{"compound": "Na4C4P3N", "space_group": "Amm2", "method": "PBEsol", "cell volume per atom [A^3/atom]": 20}
{"compound": "Re3Pt12Cu", "space_group": "P4/mmm", "method": "PBEsol", "cell volume per atom [A^3/atom]": 15}
{"compound": "In2Al4As3P3", "space_group": "P3m1", "method": "LDA", "cell volume per atom [A^3/atom]": 23}
{"compound": "V6MnCo", "space_group": "Pm-3", "method": "r²SCAN", "cell volume per atom [A^3/atom]": 12}
{"compound": "LaAgIn5", "space_group": "P4/mmm", "method": "PET-MAD-S 1.6 (machine-learned potential)", "cell volume per atom [A^3/atom]": 26}
{"compound": "YCuS2", "space_group": "Pnma", "method": "HSE06", "cell volume per atom [A^3/atom]": 21, "experiment": "volume 21.06 Å³/atom (diffraction)"}
{"compound": "Al2SnSe", "space_group": "I-42d", "method": "WC", "cell volume per atom [A^3/atom]": 27}
{"compound": "tetragonal LaVO4", "system": "+2% axial strain in the [100] direction", "method": "SevenNet-l3i5 (machine-learned potential)", "cell volume per atom [A^3/atom]": 16, "experiment": "unstrained LaVO4 (P21/c): volume 13.90 Å³/atom (293 K, diffraction)"}
{"compound": "ordered YSi1.25Ge0.75", "space_group": "C2", "method": "optPBE-vdW", "cell volume per atom [A^3/atom]": 21}
{"compound": "BaCuTeF", "space_group": "P4/nmm", "method": "PBEsol", "cell volume per atom [A^3/atom]": 22}
{"compound": "C16H6N4O4", "space_group": "P21", "system": "pressurized to 1.5 GPa", "method": "rVV10", "cell volume per atom [A^3/atom]": 10, "experiment": "C16H6N4O4 (P21) at ambient pressure: volume 10.83 Å³/atom (100 K, diffraction)"}
{"compound": "Zn2LaBiO6", "space_group": "R-3", "method": "r²SCAN", "cell volume per atom [A^3/atom]": 14}
{"compound": "Hf2N2Se", "space_group": "P63/mmc", "method": "SevenNet-0+D3(BJ) (machine-learned potential)", "cell volume per atom [A^3/atom]": 15}
{"compound": "D022 NbNi3", "system": "-2% axial strain in the [001] direction", "method": "PBEsol", "cell volume per atom [A^3/atom]": 12, "experiment": "unstrained NbNi3 (I4/mmm): volume 12.14 Å³/atom (diffraction)"}
{"compound": "LaPd3B", "space_group": "Pm-3m", "method": "MACE-MPA-0 (machine-learned potential)", "cell volume per atom [A^3/atom]": 17, "experiment": "volume 15.13 Å³/atom (diffraction)"}
{"compound": "Ge5SnSe4Te2", "space_group": "Pmm2", "method": "PBEsol", "cell volume per atom [A^3/atom]": 23}